First-principles data

crystal; symmetry; case; functional; remark; result; measured
GaAl3As4; P2/m; -; DFT (PBE); -; "lattice parameter along the a axis 6.079 Å; b 3.801 Å; unit cell dimension c 6.573 Å"; -
fcc La; Fm-3m; -; DFT (PBE); -; "mean density of states in a window of roughly ±0.2 eV centred on EF 1.802 states/eV per atom; average vF 4.491 10⁵ m/s"; -
Mg₂Ga₃AlO₈; Cm; F_O center (site 6 of 6), with 6.25% fluorine; DFT (PBE); -; "lattice parameter along the a axis 10.36 Å; b 5.988 Å; unit cell dimension c 5.989 Å; mean distance between the dopant and its 4 nearest neighbours 2.168 Å; change in average atomic volume 3.007 %"; -
Co2NiCu2; Immm; (001) surface, 6.2 Å film; DFT (LDA); -; computed E_gap 0.00 eV; -
ordered WS₀.₅Se₁.₅; P2/m; 2D slab, 1 monolayer; DFT (r2SCAN); doubtful; E_vac − E_CBM 3.77 eV; -
Na3PS4; I-43m; (001) surface, 10.4 Å film; PBE+D3(BJ); doubtful: it includes the strain energy of another functional's geometry; surface formation energy 0.49 J m⁻²; -
TiV₃CoPd₃Si₄; Pm; -; SevenNet-l3i5 (machine-learned potential); -; "vt (polycrystal) 2.861 km/s; elastic Debye temperature θD 399.1 K"; -
HfN; I4/mmm; neutral Oᵢ center, 32-atom supercell at +0.75% equibiaxial strain parallel to (001), N-rich growth conditions; DFT (PBEsol); doubtful: it includes the strain energy of another functional's geometry; ΔEf -1.23 eV; -
In₃PAs₂(010) surface; Imm2; d_slab = 19.0 Å; WC; -; computed E_gap 0.58 eV; bulk In3PAs2 (alloy, F-43m): band gap = 0.7 eV (0 K, transmission edge and photoluminescence)
CsAlBr₄; Pnma; -; DFT (PBE); -; computed minimum vertical band gap 4.223 eV; -
Ni2B; I4/mcm; (101) surface, 4.8 Å film; PET-OMat-S (machine-learned potential); -; surface formation energy 2.25 J m⁻²; -
K₃Na₃Sb₂O₈; P2; -; DFT (PBE); doubtful: it includes the strain energy of another functional's geometry; ΔEf -1.45 eV atom⁻¹; -